La<sub>2</sub>ZnGa<sub>2</sub> (C2/m, monoclinic) by GGA-PBEsol → average volume per atom 23.5 A^3/atom
V3Rh5 (Amm2) by HSE → average volume per atom 13.2 A^3/atom
CaIn<sub>2</sub>Ga<sub>2</sub> (I4/mmm, tetragonal) by PET-OMat-S (machine-learned potential) → average volume per atom 24.8 A^3/atom
Be3CdS4 (P-43m) by PET-MAD-S 1.6 (machine-learned potential) → average volume per atom 16.9 A^3/atom
Ti<sub>2</sub>NbIn (Cmcm, orthorhombic) by GGA-PBEsol → average volume per atom 17.6 A^3/atom
In<sub>4</sub>Al<sub>5</sub>Ga<sub>3</sub>P<sub>6</sub>As<sub>6</sub> (P1, triclinic) by GGA-PBEsol → average volume per atom 23.1 A^3/atom
Ru<sub>2</sub>Co<sub>2</sub>CuAl<sub>5</sub> (P4/mmm, tetragonal) by GGA-PBEsol → average volume per atom 12.4 A^3/atom
NiCu (P6<sub>3</sub>/mmc, hexagonal) by PET-OMat-S (machine-learned potential) → average volume per atom 11.2 A^3/atom
Cu<sub>2</sub>HgSiS<sub>4</sub> (I-42m, tetragonal) by HSE → average volume per atom 19.5 A^3/atom
CuAu<sub>2</sub>Te<sub>4</sub> (C2/m, monoclinic) by PET-OMAD-S (machine-learned potential) → average volume per atom 23.7 A^3/atom
ordered Hf<sub>0.5</sub>Zr<sub>0.5</sub>Pt<sub>6</sub>Ag (I4/mmm, tetragonal) by PET-OMat-S (machine-learned potential) → average volume per atom 16.2 A^3/atom
LaAu<sub>4</sub>Ag<sub>2</sub> (I4/mmm, tetragonal) by PET-OMAD-S (machine-learned potential) → average volume per atom 19.6 A^3/atom
Nb<sub>2</sub>Ru (Fmmm, orthorhombic) by r²SCAN → average volume per atom 16.5 A^3/atom
Pd2Pt2SiGe (Imma) by HSE → average volume per atom 15.4 A^3/atom
PdPt<sub>7</sub>Sn (Imm2, orthorhombic) by GGA-PBEsol → average volume per atom 15.4 A^3/atom
Ba<sub>2</sub>TiSnO<sub>6</sub> (Fm-3m, cubic) by PET-OMat-S (machine-learned potential) → average volume per atom 13.9 A^3/atom
Ni8Cu3 (C2/m) by EAM (force field) → average volume per atom 11.3 A^3/atom
Sc<sub>6</sub>ZnCd<sub>4</sub>Si (Amm2, orthorhombic) by GGA-PBEsol → average volume per atom 19.9 A^3/atom
RbAuSeS<sub>2</sub> (C2/c, monoclinic) by r²SCAN+D4 → average volume per atom 28.2 A^3/atom
FeBiSbF<sub>8</sub> (Cm, monoclinic) by r²SCAN → average volume per atom 14.6 A^3/atom
FrYO<sub>2</sub> (P6<sub>3</sub>/mmc, hexagonal) by r²SCAN → average volume per atom 19.2 A^3/atom
Fe4CoSi (P4/mmm) by r²SCAN+rVV10 → average volume per atom 11.3 A^3/atom
ZrTiS4 (P2/m) by MACE-MPA-0+D3(BJ) (machine-learned potential) → average volume per atom 20.7 A^3/atom
chalcopyrite ZnGeAs<sub>2</sub> (I-42d, tetragonal) by vdW-DF3-opt2 → average volume per atom 22.9 A^3/atom; vs measured: volume = 22.40 Å³/atom (diffraction)